Simulation summary

1. In3As2Sb [Pmm2, orthorhombic], neutral Sb on the In site (site 3 of 4), simulation box of 24 atoms: HSE06 computed electronic gap between occupied and empty levels 0.000 eV
2. MgSnGe2O6 [C2/c], (001) surface, 8.0 Å film: r²SCAN ionization potential 6.46 eV
3. Y2RuFe3 [P6_3/mmc, hexagonal], Zr incorporated on the Y sublattice, site fraction 1/12: PBEsol density of electronic states g(E) within roughly 0.4 eV on either side of the Fermi level 1.065 states/eV per atom, DOS spin polarization near EF -17.02 %, total spin moment ms of the cell 28.04 Bohr magnetons, largest atomic spin magnetic moment 1.849 Bohr magnetons
4. TaCr2S6 [P-31m, trigonal]: r²SCAN net magnetization 0.56 μ_B/atom
5. YZrBi [I4/mmm], (100) surface, 4.3 Å film: r²SCAN+SOC density of electronic states g(E) within roughly 0.2 eV on either side of the Fermi level 1.574 states/eV per atom
6. MgZn2Cd3S2Se4 [Cm, monoclinic]: HSE06 crystal density 4.773 g/cc, mean nearest-neighbour (NN) spacing 2.468 Å, cell length a 21.58 Å, b-axis lattice constant 4.143 Å, c-axis length 6.790 Å, lattice parameter β (conventional cell) 90.06 deg
7. CdHgZn2Se4 [P1, triclinic], neutral Cd on the Hg site, 32-atom supercell, referenced to the pure elements: PBEsol defect formation energy -0.75 eV
8. RhSn2 [I4/mcm], (101) surface, 10.6 Å film: LDA density of electronic states g(E) within roughly 0.2 eV on either side of the Fermi level 0.579 states/eV per atom
9. IrNiSi [F-43m], (110) surface, 15.4 Å film: BLYP work function φ 4.71 eV
10. SnO2 [Pnma, orthorhombic]: HSE06 cell length a 9.178 Å, b-axis lattice constant 3.177 Å, c-axis length 11.20 Å, crystal density 6.130 g/cc, mean nearest-neighbour (NN) spacing 2.057 Å, smallest interatomic separation 2.052 Å [measured: SnO2 (tetragonal, hexagonal or orthorhombic): density 6.95 g/cm³]
11. Y2CoNiB2N2 [P-4m2], Zn substituting for Co, 1 in 4: r²SCAN+rVV10 energy of substitution 1.01 eV
12. TaNi [P4/nmm, tetragonal], (001) face, 11.5 Å thin film: EAM (force field) specific surface energy 2.96 J m-2
13. Nb4CrN5 [I4/m]: PBEsol (remark: without LO-TO splitting) highest phonon wavenumber at q = 0 (without LO–TO splitting) 591 1/cm
14. Sr4Ag [Fdd2], (010) surface, 11.3 Å film: MS-PBEl (remark: doubtful: it includes the strain energy of another functional's geometry) specific surface energy 0.45 J m-2
15. Fe5Pt2Ni [Pbam]: HSE06 density of electronic states g(E) within roughly 0.4 eV on either side of the Fermi level 0.286 states/eV per atom, DOS spin polarization near EF -41.22 %, largest atomic spin magnetic moment 3.366 Bohr magnetons
16. La2ZnPtO6 [P21/c], (010) surface, 8.6 Å film: HISS E_vac − E_CBM 4.26 eV
17. PdNi7 [P4/mmm], Au substituting for Pd, 25% Au: PBEsol+DMFT maximum PM-phase persistent d-shell moment 0.398 Bohr magnetons, maximum short-time (τ = 0) d-shell moment 1.046 Bohr magnetons
18. Cs2AgIrCl6 [Fm-3m, cubic], neutral Cu interstitial, 30-atom supercell, referenced to the pure elements: vdW-DF (remark: doubtful: it includes the strain energy of another functional's geometry) defect formation energy 2.56 eV
19. Ti2RhN [R-3m, rhombohedral], (11-20) face, 5.8 Å thin film: PBEsol work function φ 3.59 eV
20. NiPt [Pmc2_1, orthorhombic]: GAM density of electronic states g(E) within roughly 0.4 eV on either side of the Fermi level 1.398 states/eV per atom, DOS spin polarization near EF -63.02 %, largest atomic spin magnetic moment 0.874 Bohr magnetons [measured: Ni0.5Pt0.5 (alloy, Fm-3m): ordered moment 0.28 μB (for Ni, magnetic diffuse neutron scattering)]
21. CeCu2Si2 [I4/mmm], (100) surface, 6.0 Å film: LDA density of electronic states g(E) within roughly 0.2 eV on either side of the Fermi level 2.766 states/eV per atom
22. Nb5V3C3N5 [P3m1, trigonal]: v2-sregTM density of electronic states g(E) within roughly 0.4 eV on either side of the Fermi level 0.520 states/eV per atom
23. RuCo3Ge3Si [R3, rhombohedral], neutral Si on the Ru site, simulation box of 32 atoms: r²SCAN density of electronic states g(E) within roughly 0.4 eV on either side of the Fermi level 0.394 states/eV per atom, DOS spin polarization near EF -9.30 %, largest atomic spin magnetic moment 0.921 Bohr magnetons
24. PbCdSn2Se4 [Pmmm, orthorhombic]: LDA computed electronic gap between occupied and empty levels 0.000 eV